Y₂PdGa intermetallic (Imma) | DFT (r2SCAN) | calculated band gap Eg 0.00 eV
Ca₄Al₂Sb₂Se₃ (R-3m) | r²SCANh | calculated band gap Eg 1.29 eV
Rb₂HfO₂(O₂) (C2/c) | an optimally tuned hybrid with spin-orbit coupling | calculated band gap Eg 7.38 eV
Zn₄PtO₅ (zinc platinum oxide) (P4₂/mmc) | hybrid DFT (HSE06) | calculated band gap Eg 0.43 eV
PrWN₃ (praseodymium tungsten nitride) (Pnma) | DFT (r2SCAN) (remark: 4f levels left out) | calculated band gap Eg 0.00 eV
BeGaAl₂GeN₅ (Cmc2₁) | hybrid DFT (HSE06) | calculated band gap Eg 3.98 eV
Cd2Zr3O8 (C2/m) | hybrid DFT (HSE06) | calculated band gap Eg 4.81 eV
AgAlTe₂ (silver aluminum telluride) (I-42d) | DD-r²SCANH with spin-orbit coupling | calculated band gap Eg 2.24 eV [expt.: band gap = 2.27 eV (chalcopyrite, 300 K)]
CsSe₃S₃ (P-1) | hybrid DFT (HSE06) | calculated band gap Eg 1.69 eV
BaLa2CdSe5 (I4/mcm) | hybrid DFT (HSE06) | calculated band gap Eg 1.40 eV
CsTaWN4 (P-3) | hybrid DFT (HSE06) | calculated band gap Eg 2.88 eV
TlO(OH) (Pmn2₁) | hybrid DFT (HSE06) | calculated band gap Eg 1.20 eV
LiMoO₂(AsO₄) (Pna2₁) | hybrid DFT (HSE06) | calculated band gap Eg 4.14 eV
KPb₂Cl₅ (potassium lead chloride) (P2₁/c) | an optimally tuned hybrid with spin-orbit coupling | calculated band gap Eg 5.10 eV [expt.: band gap = 4.79 eV (monoclinic)]
LaTa₃W₃MoS₁₄ (P-6) | hybrid DFT (HSE06) | calculated band gap Eg 1.55 eV
clinoenstatite-type MgGeO₃ | DFT (r2SCAN) | calculated band gap Eg 3.45 eV [expt.: MgGeO3 (Pbca): optical gap = 5.68 eV (polycrystal, 295 K, diffuse reflectance)]
Ca₁₆La₇BeSb₈O₄₈ (P1) | r²SCANh | calculated band gap Eg 1.49 eV
AlAsO₄ (I4₁md) | hybrid DFT (HSE06) | calculated band gap Eg 2.94 eV
NiBe3 (Pmma) | DFT (r2SCAN) | calculated band gap Eg 0.00 eV
Sr₃PbGa₈S₁₆ (strontium lead gallium sulfide) (Fddd) | hybrid DFT (HSE06) | calculated band gap Eg 4.05 eV
K₁₆PdTi₁₅S₄₀ (potassium palladium titanium sulfide) (P1) | r²SCANh | calculated band gap Eg 1.93 eV
SbAsTe₃ (P3c1), spin-unpolarized | r²SCAN+rVV10 | calculated band gap Eg 0.51 eV
Tl2ZrO3 (Cmcm) | HSEsol | calculated band gap Eg 2.76 eV
Ba4Sb2Te (Cc) | hybrid DFT (HSE06) | calculated band gap Eg 1.55 eV
Zn3In3As4Te2 (P-4m2) | r²SCAN+rVV10 | calculated band gap Eg 0.00 eV
Y₇AlGeSi₇O₂₈ (P1) | PBE0 | calculated band gap Eg 6.78 eV
Zn25Be2S26 (Imm2) | DFT (r2SCAN) | calculated band gap Eg 2.39 eV
orthorhombic CaTa₂O₆ | DFT (r2SCAN) | calculated band gap Eg 4.06 eV [expt.: CaTa2O6 (phase not stated): band gap = 4.0 eV]
rock-salt BaO | PBE0 | calculated band gap Eg 4.03 eV [expt.: band gap = 3.9 eV]
Lu11AgTa4O28 (C2) | DD-r²SCANH with spin-orbit coupling | calculated band gap Eg 2.37 eV
Ti₄WO₁₁ (titanium tungsten oxide) (P2₁/m) | DD-r²SCANH with spin-orbit coupling | calculated band gap Eg 3.21 eV
o-Zr₃N₄ | DFT (r2SCAN) | calculated band gap Eg 0.20 eV [expt.: band gap = 1.8 eV (optical absorption)]